Calculated properties

1. CePt in Cmcm: PET-OMATPES (a learned potential that was trained on r²SCAN), at its own relaxed structure and not DFT's ΔEf -1.2 eV atom⁻¹; vs measured: formation enthalpy -207.6 kJ/mol (298 K, high temperature calorimetry)
2. Fe2(SeO3)3 in P63/m: BLYP ΔEf -0.9 eV atom⁻¹; vs measured: Fe2(SeO3)3 (phase not stated): formation enthalpy -1706.2 kJ/mol (298 K)
3. γ-indium(II) selenide: optB86b-vdW ΔEf -0.5 eV atom⁻¹; vs measured: formation enthalpy -118 kJ/mol (at 298 K)
4. orthorhombic barium dihydride: revPBE+D3 ΔEf -0.6 eV atom⁻¹; vs measured: formation enthalpy -40.9 kcal/mol, or -0.591 eV/atom (distorted PbCl2 type)
5. Tl₆SI₄ in P4/mnc: r²SCAN ΔEf -0.7 eV atom⁻¹; vs measured: formation enthalpy -595.1 kJ/mol (298 K, EMF)
6. RbInS2 in C2/c: rVV10 ΔEf -1.0 eV atom⁻¹
7. yellow-phase caesium lead iodide: PBE ΔEf -1.1 eV atom⁻¹; vs measured: formation enthalpy -1.117 eV/atom (solution calorimetry in DMSO)
8. β-gallium sesquiselenide: PBEsol ΔEf -0.6 eV atom⁻¹; vs measured: Ga2Se3 (phase not stated): formation enthalpy -406 kJ/mol (298 K, emf cell)
9. smithsonite (zinc(II) carbonate): rVV10 ΔEf -1.5 eV atom⁻¹; vs measured: formation enthalpy -194.2 kcal/mol (precipitated)
10. Na₂ZnSn₂S₆ in Fdd2: BEEF-vdW ΔEf -0.7 eV atom⁻¹
11. HfAu₂ in I4/mmm: B3LYP ΔEf -0.6 eV atom⁻¹
12. chalcopyrite magnesium silicon diphosphide in I4̄2d: PBE ΔEf -0.4 eV atom⁻¹
13. B2 cobalt monoaluminide in Pm3̄m: BEEF-vdW ΔEf -0.6 eV atom⁻¹; vs measured: formation enthalpy -26.4 kcal/mol (298 K)
14. defect chalcopyrite HgGa2S4 in I-4: PBE ΔEf -0.6 eV atom⁻¹
15. tetragonal lead tetroxide: revPBE+D3 ΔEf -1.0 eV atom⁻¹; vs measured: formation enthalpy -171.7 kcal/mol, or -1.064 eV/atom (red lead, 298 K)
16. chalcopyrite silver aluminum disulfide: r²SCAN ΔEf -0.9 eV atom⁻¹